DFT results

## hexagonal CdIn2SiO6 (P-6m2)
DFT-PBEsol results
average volume per atom: 12.7 Å^3/atom

## Sc2GaAlO6 (P-6m2), +2.4% uniaxial strain along [11-20]
MACE-MPA-0 (machine-learned potential) results
average volume per atom: 11.1 Å^3/atom

## monoclinic ZrTa2Nb3N6 (Cm), +1.5% uniaxial strain along [001]
DFT-PBEsol results
average volume per atom: 10.7 Å^3/atom

## rhombohedral PbCdSe2 (R3m)
revPBE results
average volume per atom: 36.0 Å^3/atom

## orthorhombic InAuO (Cmme)
MACE-MPA-0 (machine-learned potential) results
average volume per atom: 21.6 Å^3/atom

## monoclinic WMoS2Se2 (Cm), +0.5% biaxial strain in the (100) plane
DFT (LDA) results
average volume per atom: 18.6 Å^3/atom

## tetragonal AlPO4 (I-4)
MACE-MPA-0 (machine-learned potential) results
average volume per atom: 16.4 Å^3/atom
experimental value: AlPO4 (P3121): volume = 12.86 Å³/atom (diffraction)

## monoclinic In3Al3N4P2 (Cm)
vdW-DF-C09 results
average volume per atom: 15.8 Å^3/atom

## tetragonal Co4Hf4Ge7 (I4/mmm), +0.5% biaxial strain in the (001) plane
DFT-PBE results
average volume per atom: 15.2 Å^3/atom

## monoclinic SnGe2Se3 (C2/m), +1.5% biaxial strain in the (010) plane
DFT (LDA) results
average volume per atom: 23.0 Å^3/atom

## tetragonal CdCoO3 (P4/mmm), started as P4/mmm
DFT-PBEsol results
average volume per atom: 10.2 Å^3/atom

## TaAl5 (R-3c), +2.25% uniaxial strain along [0001]
DFT-PBE results
average volume per atom: 16.5 Å^3/atom

## cubic CsPbCl3 (Pm-3m)
SevenNet-0 (machine-learned potential) results
average volume per atom: 37.8 Å^3/atom
experimental value: volume = 35.22 Å³/atom (diffraction)

## tetragonal BaSrTiSnO6 (I-4)
DFT-PBEsol results
average volume per atom: 13.0 Å^3/atom

## trigonal Li2BiGaO4 (P-3m1)
DFT-r2SCAN results
average volume per atom: 13.7 Å^3/atom

## Sc2AlN3 (P-3m1), P-3m1 order with 17% unlike pairs
DFT-r2SCAN results
average volume per atom: 10.3 Å^3/atom

## orthorhombic Zn3PAs (Cmme), at 4 GPa
DFT-r2SCAN results
average volume per atom: 18.1 Å^3/atom

## Pb2HfTiO6 (I4mm), at 5 GPa
CHGNet 0.3.0 (machine-learned potential) results
average volume per atom: 13.2 Å^3/atom

## Cs3AuTe (P63/mmc)
DFT-PBEsol results
average volume per atom: 60.6 Å^3/atom

## hexagonal NiMn (P-6m2)
SevenNet-0 (machine-learned potential) results
remark: not the ground state
average volume per atom: 11.0 Å^3/atom
experimental value: NiMn (P4/mmm): volume = 11.89 Å³/atom (diffraction)

## trigonal PdNiAu2Sn4 (P-3m1)
DFT-PBE results
average volume per atom: 21.1 Å^3/atom

## L11 NiCu (R-3m), -2.4% biaxial strain in the (0001) plane
EAM (force field) results
average volume per atom: 10.9 Å^3/atom

## hexagonal GaB5N3P3 (P-6m2)
rev-vdW-DF2 results
average volume per atom: 13.2 Å^3/atom

## HfSi5C5Sn (P3m1)
DFT-PBEsol results
average volume per atom: 12.9 Å^3/atom